* L10 NiFe, relaxed from P4/mmm: EAM (force field) volume per atom 10.3 Å^3/atom; vs experimental value: volume = 11.49 Å³/atom (diffraction)
* Sr2ZrNbO6 (P4/mmm, tetragonal): DFT (LDA) volume per atom 13.4 Å^3/atom
* ScAl3O6 (P-3m1, trigonal): PET-MAD-S 1.6 (machine-learned potential) volume per atom 9.7 Å^3/atom
* PtCo3Si4 (R3, rhombohedral): DFT (PBEsol) volume per atom 11.5 Å^3/atom
* GaP (P-6m2, hexagonal): DFT (PBEsol) volume per atom 17.1 Å^3/atom; vs experimental value: GaP (F-43m): volume = 20.24 Å³/atom (diffraction)
* Ru2RhPt (P3m1), -3.6% uniaxial strain along [1-100]: DFT (PBEsol) volume per atom 13.6 Å^3/atom
* GeSi3O8 (P2/m), -1% biaxial strain in the (001) plane: rigid-ion Morse (force field) volume per atom 8.5 Å^3/atom
* Cd2SeSO6 (Pm, monoclinic): DFT (PBEsol) volume per atom 13.1 Å^3/atom